Relaxed structures from a DFT study of interstitial C in HfO2 (P21/c)

They can include metastable forms and reference structures, such as a clean host or a free molecule. Learned potentials proposed many of the starting structures, and made any amorphous part.

A periodic cell (CHf24O48, charge -2), relaxed in HSE06 with forces of up to 0.27 eV/Å left:
73
Lattice="5.9776 -5.1817 -5.2301 5.9776 5.1817 -5.2301 3.3847 0 10.4407" pbc="T T T"
O 8.442 0.862 -7.008
Hf 10.197 -0.208 -6.737
Hf 7.305 -2.805 -6.328
Hf 7.295 2.389 -6.286
O 9.017 -1.732 -6.042
O 6.217 -1.191 -5.254
O 10.817 1.248 -5.309
O 11.346 -1.262 -5.118
O 6.194 3.971 -5.084
O 8.157 -3.563 -4.519
O 7.992 1.776 -4.403
Hf 9.772 -2.372 -4.17
Hf 4.687 -2.35 -4.102
Hf 9.72 2.828 -4.112
Hf 6.853 -4.895 -3.667
Hf 6.877 0.143 -3.704
Hf 11.963 0.236 -3.7
O 8.773 -0.717 -3.51
O 6.706 -2.125 -3.095
O 5.173 -3.972 -2.719
O 5.293 1.396 -2.737
O 10.439 1.379 -2.701
C 5.747 -1.307 -2.488
O 10.941 -1.327 -2.491
O 5.785 3.85 -2.486
O 2.492 0.91 -1.865
O 7.577 -4.35 -1.771
O 7.661 0.901 -1.83
O 12.722 0.891 -1.801
Hf 4.232 -0.26 -1.598
Hf 9.348 -0.192 -1.543
Hf 14.436 -0.196 -1.521
Hf 6.409 -2.776 -1.066
Hf 6.432 2.354 -1.114
O 2.995 -1.688 -0.759
O 8.166 -1.685 -0.795
O 8.144 3.454 -0.791
O 4.895 1.249 -0.129
O 9.977 1.269 -0.113
O 10.48 -1.237 0.099
O 5.308 -1.273 0.223
O 7.182 -3.452 0.835
O 7.176 1.71 0.802
O 12.291 1.719 0.802
Hf 8.891 -2.351 1.073
Hf 8.871 2.815 1.094
Hf 5.972 0.217 1.525
Hf 11.126 0.228 1.521
O 7.7 -0.866 1.809
O 12.803 -0.898 1.815
O 7.704 4.323 1.812
O 2.577 -0.867 1.856
O 9.51 -3.834 2.494
O 9.541 1.34 2.483
O 4.42 1.354 2.498
O 10.027 -1.337 2.67
O 9.991 3.856 2.745
O 4.898 -1.3 2.78
O 6.739 0.895 3.405
Hf 3.318 -0.21 3.721
Hf 8.464 -0.197 3.677
Hf 5.574 2.386 4.137
Hf 5.577 -2.779 4.166
O 7.265 -1.675 4.434
O 7.286 3.48 4.415
O 9.138 -3.894 5.107
O 3.988 1.282 5.103
O 9.089 1.285 5.094
O 4.443 -1.245 5.357
O 6.312 1.724 6.007
Hf 8.045 2.821 6.318
Hf 5.118 0.239 6.747
O 6.711 -0.916 7.02

A periodic cell (CHf24O48, charge -1, net moment 1 μB), relaxed in DD-RSH-CAM with forces of up to 0.56 eV/Å left:
73
Lattice="5.9776 -5.1817 -5.2301 5.9776 5.1817 -5.2301 3.3847 0 10.4407" pbc="T T T"
O 8.33 0.586 -6.977
Hf 10.173 -0.24 -6.742
Hf 7.316 -2.83 -6.314
Hf 7.363 2.351 -6.347
O 9.067 -1.789 -6.025
O 10.898 1.168 -5.299
O 6.241 -1.287 -5.121
O 11.35 -1.3 -5.094
O 6.184 3.908 -5.094
O 8.086 1.747 -4.453
O 8.082 -3.515 -4.442
Hf 9.783 -2.408 -4.151
Hf 9.79 2.789 -4.128
Hf 6.914 0.204 -3.739
Hf 12.008 0.185 -3.695
O 8.64 -0.865 -3.445
O 5.328 -3.874 -2.723
O 5.368 1.348 -2.741
O 10.446 1.34 -2.728
O 5.916 -1.291 -2.551
O 10.905 -1.342 -2.495
O 5.782 3.841 -2.475
O 2.553 0.959 -1.909
O 7.627 -4.286 -1.813
O 7.658 0.894 -1.844
O 12.738 0.85 -1.798
Hf 4.293 -0.174 -1.604
Hf 9.33 -0.228 -1.531
Hf 14.467 -0.227 -1.524
C 3.463 -2.228 -1.372
Hf 6.376 -2.792 -1.092
Hf 6.473 2.38 -1.078
O 8.136 -1.711 -0.802
O 8.164 3.476 -0.757
O 2.801 -1.227 -0.581
O 4.936 1.245 -0.116
O 10.006 1.245 -0.129
O 5.378 -1.265 0.148
O 10.455 -1.274 0.102
O 7.18 -3.473 0.799
O 7.224 1.695 0.8
O 12.281 1.732 0.851
Hf 8.882 -2.397 1.069
Hf 8.929 2.795 1.095
Hf 0.914 0.192 1.547
Hf 6.036 0.205 1.535
Hf 11.127 0.165 1.528
O 7.73 -0.892 1.824
O 12.871 -0.873 1.776
O 7.745 4.291 1.824
O 2.593 -0.937 1.916
O 9.547 -3.877 2.489
O 4.464 1.318 2.496
O 9.564 1.324 2.482
O 10.01 -1.391 2.7
O 4.937 -1.34 2.746
O 10.066 3.849 2.712
O 6.768 0.851 3.421
Hf 3.349 -0.22 3.712
Hf 8.49 -0.242 3.709
Hf 5.597 2.37 4.129
Hf 5.597 -2.813 4.153
O 7.32 -1.759 4.433
O 7.306 3.445 4.398
O 9.146 -3.941 5.114
O 9.139 1.211 5.114
O 4.021 1.255 5.111
O 4.503 -1.265 5.34
O 6.314 1.759 5.99
Hf 8.055 2.791 6.289
Hf 8.018 -2.362 6.367
Hf 5.163 0.24 6.73
O 6.949 -0.722 6.901

A periodic cell (CHf24O48, charge -2), relaxed in DD-RSH-CAM with forces of up to 0.27 eV/Å left:
73
Lattice="5.9776 -5.1817 -5.2301 5.9776 5.1817 -5.2301 3.3847 0 10.4407" pbc="T T T"
O 8.448 0.871 -7.022
Hf 10.193 -0.205 -6.741
Hf 7.308 -2.799 -6.325
Hf 7.301 2.392 -6.287
O 9.01 -1.721 -6.028
O 6.206 -1.192 -5.251
O 10.828 1.247 -5.312
O 11.334 -1.263 -5.114
O 6.184 3.969 -5.082
O 8.154 -3.564 -4.523
O 8.002 1.769 -4.419
Hf 9.767 -2.374 -4.169
Hf 9.719 2.826 -4.114
Hf 6.857 -4.901 -3.667
Hf 6.883 0.144 -3.707
Hf 11.968 0.233 -3.698
O 8.767 -0.727 -3.495
O 6.692 -2.12 -3.092
O 5.182 -3.98 -2.722
O 5.304 1.398 -2.741
O 10.448 1.376 -2.705
C 5.742 -1.305 -2.486
O 10.932 -1.325 -2.486
O 5.774 3.849 -2.482
O 2.495 0.922 -1.876
O 7.585 -4.344 -1.785
O 7.667 0.912 -1.842
O 12.729 0.899 -1.812
Hf 4.225 -0.254 -1.597
Hf 9.343 -0.188 -1.542
Hf 14.432 -0.194 -1.522
Hf 6.416 -2.778 -1.066
Hf 6.435 2.356 -1.113
O 8.163 -1.679 -0.783
O 8.137 3.464 -0.779
O 2.991 -1.679 -0.749
O 4.903 1.253 -0.13
O 9.986 1.271 -0.116
O 10.47 -1.239 0.102
O 5.301 -1.275 0.227
O 7.189 -3.463 0.824
O 7.182 1.701 0.791
O 12.296 1.709 0.789
Hf 8.888 -2.354 1.073
Hf 8.867 2.812 1.093
Hf 5.976 0.214 1.525
Hf 11.13 0.224 1.521
O 7.695 -0.875 1.821
O 12.797 -0.907 1.826
O 7.698 4.314 1.824
O 2.573 -0.876 1.866
O 9.52 -3.836 2.492
O 9.55 1.337 2.478
O 4.43 1.352 2.494
O 10.017 -1.335 2.673
O 9.981 3.857 2.748
O 4.89 -1.3 2.783
O 6.745 0.904 3.393
Hf 3.316 -0.21 3.719
Hf 8.461 -0.196 3.678
Hf 5.579 2.389 4.137
Hf 5.581 -2.778 4.166
O 7.258 -1.667 4.445
O 7.28 3.489 4.427
O 9.148 -3.894 5.104
O 3.998 1.282 5.1
O 9.099 1.29 5.087
O 4.434 -1.247 5.361
O 6.317 1.715 5.995
Hf 8.066 -2.355 6.338
Hf 8.041 2.818 6.317
Hf 5.122 0.236 6.748
O 6.704 -0.923 7.032

A periodic cell (CHf24O48, charge -1, net moment 1 μB), relaxed in HSE06 with forces of up to 0.17 eV/Å left:
73
Lattice="5.9776 -5.1817 -5.2301 5.9776 5.1817 -5.2301 3.3847 0 10.4407" pbc="T T T"
O 8.509 0.921 -7.045
Hf 10.218 -0.182 -6.761
Hf 7.344 -2.8 -6.353
Hf 7.317 2.397 -6.291
O 9.079 -1.735 -6.07
O 10.865 1.274 -5.342
O 6.356 -1.296 -5.167
O 11.346 -1.246 -5.112
O 6.222 3.932 -5.09
O 8.086 -3.475 -4.445
O 8.05 1.703 -4.409
Hf 9.767 -2.36 -4.143
Hf 9.762 2.816 -4.129
Hf 6.802 0.199 -3.703
Hf 12.003 0.221 -3.714
O 8.573 -0.871 -3.424
O 5.36 -3.835 -2.723
O 10.422 1.337 -2.73
O 5.343 1.428 -2.681
O 5.817 -1.328 -2.468
O 10.895 -1.318 -2.514
O 5.813 3.889 -2.479
O 7.65 -4.295 -1.799
O 2.537 0.835 -1.829
O 12.716 0.821 -1.842
O 7.606 0.876 -1.803
Hf 14.468 -0.201 -1.55
Hf 4.254 -0.198 -1.51
Hf 9.318 -0.194 -1.541
Hf 6.465 -2.797 -1.08
Hf 6.458 2.403 -1.073
O 8.17 -1.711 -0.8
O 8.184 3.471 -0.799
O 3.031 -1.662 -0.707
O 4.891 1.25 -0.105
O 9.97 1.285 -0.118
O 5.378 -1.25 0.129
O 10.451 -1.198 0.082
O 12.344 1.642 0.698
O 7.192 -3.429 0.822
O 7.185 1.753 0.836
Hf 8.926 -2.344 1.098
Hf 8.928 2.82 1.095
Hf 0.923 0.214 1.536
Hf 6.025 0.224 1.54
Hf 11.127 0.242 1.513
O 7.758 -0.821 1.812
O 12.889 -0.791 1.793
O 7.746 4.337 1.774
O 2.622 -0.877 1.852
O 9.564 -3.804 2.501
O 4.451 1.348 2.495
O 9.567 1.35 2.508
O 4.945 -1.329 2.725
O 10.065 -1.304 2.707
O 10.011 3.863 2.733
O 6.727 0.85 3.482
Hf 3.388 -0.207 3.714
Hf 8.454 -0.226 3.76
Hf 5.59 -2.835 4.116
Hf 5.577 2.424 4.145
O 7.389 -1.881 4.273
O 7.332 3.451 4.381
O 9.182 -3.942 5.088
O 4.01 1.266 5.107
O 9.136 1.286 5.113
O 4.532 -1.259 5.327
O 6.16 2.012 6.096
Hf 8.12 -2.419 6.222
Hf 8.012 2.836 6.316
C 7.275 -0.373 6.455
Hf 5.203 0.238 6.71
O 6.62 -1.365 7.243

A periodic cell (CHf24O48, charge -1, net moment 1 μB), relaxed in DD-RSH-CAM with forces of up to 0.49 eV/Å left:
73
Lattice="5.9776 -5.1817 -5.2301 5.9776 5.1817 -5.2301 3.3847 0 10.4407" pbc="T T T"
O 8.515 0.928 -7.057
Hf 10.216 -0.181 -6.759
Hf 7.344 -2.797 -6.35
Hf 7.319 2.397 -6.292
O 9.071 -1.725 -6.056
O 10.875 1.276 -5.345
O 6.349 -1.302 -5.164
O 11.337 -1.249 -5.108
O 6.214 3.929 -5.086
O 8.094 -3.485 -4.457
O 8.058 1.693 -4.424
Hf 9.765 -2.362 -4.143
Hf 9.76 2.813 -4.128
Hf 6.804 0.196 -3.703
Hf 12.006 0.218 -3.715
O 8.567 -0.881 -3.411
O 5.368 -3.837 -2.726
O 10.432 1.334 -2.735
O 5.355 1.428 -2.685
O 5.808 -1.324 -2.461
O 10.886 -1.316 -2.509
O 5.804 3.892 -2.475
O 12.723 0.832 -1.855
O 7.658 -4.285 -1.814
O 2.542 0.843 -1.838
O 7.615 0.887 -1.818
Hf 4.25 -0.196 -1.507
Hf 9.316 -0.192 -1.54
Hf 14.466 -0.199 -1.549
Hf 6.467 -2.794 -1.08
Hf 6.46 2.403 -1.075
O 8.162 -1.7 -0.787
O 8.176 3.482 -0.787
O 3.025 -1.655 -0.698
O 4.9 1.251 -0.109
O 9.98 1.286 -0.122
O 5.366 -1.252 0.134
O 10.442 -1.201 0.086
O 12.348 1.636 0.689
O 7.201 -3.441 0.808
O 7.192 1.741 0.821
Hf 8.924 -2.345 1.098
Hf 8.925 2.817 1.094
Hf 0.925 0.213 1.536
Hf 6.027 0.221 1.541
Hf 11.129 0.239 1.513
O 7.751 -0.832 1.826
O 12.881 -0.801 1.807
O 7.739 4.325 1.789
O 2.614 -0.887 1.864
O 9.574 -3.805 2.497
O 4.461 1.346 2.491
O 9.578 1.349 2.503
O 4.934 -1.327 2.729
O 10.055 -1.303 2.71
O 10.003 3.864 2.736
O 6.736 0.861 3.468
Hf 3.386 -0.205 3.714
Hf 8.451 -0.226 3.762
Hf 5.591 -2.833 4.115
Hf 5.58 2.426 4.146
O 7.382 -1.875 4.285
O 7.325 3.464 4.394
O 9.189 -3.941 5.086
O 4.018 1.267 5.103
O 9.146 1.285 5.109
O 4.52 -1.26 5.332
O 6.165 2.007 6.083
Hf 8.116 -2.42 6.223
Hf 8.01 2.833 6.316
C 7.277 -0.37 6.453
Hf 5.205 0.237 6.71
O 6.622 -1.362 7.249
